CsYZnTe3 (Cmcm): theory against experiment

Volume. Calculations give 36.92 Å³/atom with r²SCAN, 36.59 Å³/atom with PET-MAD-S 1.6 (machine-learned potential), 33.65 Å³/atom with HSE06+D3, 37.62 Å³/atom with PBE, 35.57 Å³/atom with r2SCAN+rVV10 and 37.19 Å³/atom with HSE06. Experiment gives 35.46 Å³/atom (153 K, diffraction).

Density. Calculations give 4.927 g/cm³ with PBE, 5.51 g/cm³ with HSE06+D3, 5.21 g/cm³ with r2SCAN+rVV10, 5.02 g/cm³ with r²SCAN and 4.99 g/cm³ with HSE06. In the lab it is 5.229 g/cm³ (orthorhombic, 153 K, calculated from X-ray cell).